Calculated properties

VMoSi₂ (Pmm2, orthorhombic)
functional: DFT-HSE06
mean density of states in a window of roughly ±0.2 eV centred on E_F: 0.421 states/eV per atom
Fermi-surface average of v_F: 4.771 10⁵ m/s

Nb₄Co₅Ir₃ (P2/m, monoclinic)
functional: DFT-PBEsol
remark: doubtful
largest single-site spin moment (m_max): 0.286 μ_B

NiAlAs (F-43m, cubic)
functional: HISS
minimum optical phonon frequency ω_min at the Γ point (imaginary modes negative): 214.3 1/cm

Cd₂Sn₂P₃Sb (C2, monoclinic)
functional: DFT-PBEsol
remark: doubtful: the gap is so narrow that the bands may be crossed or inverted
computed smallest valence-to-conduction band gap at the same k-point: 0.068 eV

C54 TiSi2 (Fddd), -2.4% uniaxial strain along [100]
functional: DFT (LDA)
mean density of states in a window of roughly ±0.2 eV centred on E_F: 0.378 states/eV per atom

Ta₃Mo₂WB₆ (C2, monoclinic)
functional: PET-OMat-S (machine-learned potential)
polycrystalline shear modulus in the Voigt-Reuss-Hill approximation: 189.7 GPa
Hill-averaged Young's modulus: 466.8 GPa
maximum zone-centre phonon frequency ω_max of the modelled cell: 659.3 1/cm
formation energy referenced to the Amm2 phases of TaMoB₂ and TaWB₂: -1.787 meV per atom
VRH Poisson's ratio: 0.231
longitudinal sound velocity v_l (polycrystalline): 6.579 km s⁻¹

vacancy-ordered double perovskite Cs₂HfI₆
functional: DFT-PBEsol
minimum optical phonon frequency ω_min at the Γ point (imaginary modes negative): 14.36 1/cm

rock-salt SrS (Fm-3m, cubic)
functional: AM05
cell volume per atom: 27.2 A^3/atom
observed: volume = 27.14 Å³/atom (diffraction)

Na2N2Cl (C2/m)
functional: DFT-r2SCAN
lattice parameter along the a axis: 6.680 angstrom
length of lattice vector b: 3.748 angstrom
lattice parameter c: 7.229 angstrom
ρ_calc: 2.176 g cm⁻³
mean NN distance: 1.980 angstrom
avg. distance from Na to its 8 NNs: 2.690 angstrom

ZnMn₂SnO₆ (R3, rhombohedral)
functional: DFT-PBEsol
formation energy: -1.59 eV/atom

AuScTe₂ (I-42d, tetragonal)
functional: DFT-PBEsol
remark: doubtful
mean electronic dielectric constant ε_∞: 12.07
long-wavelength index of refraction (isotropic average): 3.474

RbMgBi (P4/nmm, tetragonal), under biaxial strain of -2.25% in the (110) plane
functional: DFT-HSE06
minimum optical phonon frequency ω_min at the Γ point (imaginary modes negative): 52.94 1/cm

V₂Se₃Te (P-6m2, hexagonal)
functional: r²SCAN+D3(BJ)
formation energy: -0.70 eV/atom

rock-salt GaN (Fm-3m, cubic), under biaxial strain of -1% in the (111) plane
functional: DFT (LDA)
cell volume per atom: 9.2 A^3/atom
observed: unstrained GaN (P63mc): volume = 11.52 Å³/atom (diffraction)

Cu₂AgZn (P4mm, tetragonal)
functional: DFT-HSE06
mean density of states in a window of roughly ±0.2 eV centred on E_F: 0.236 states/eV per atom
Fermi-surface average of v_F: 12.87 10⁵ m/s

ilmenite-type MgGeO3 (R-3), -1% uniaxial strain along [0001]
functional: r²SCAN+D3(BJ)
cell volume per atom: 9.5 A^3/atom
observed: unstrained MgGeO3 (R-3): volume = 9.67 Å³/atom (diffraction)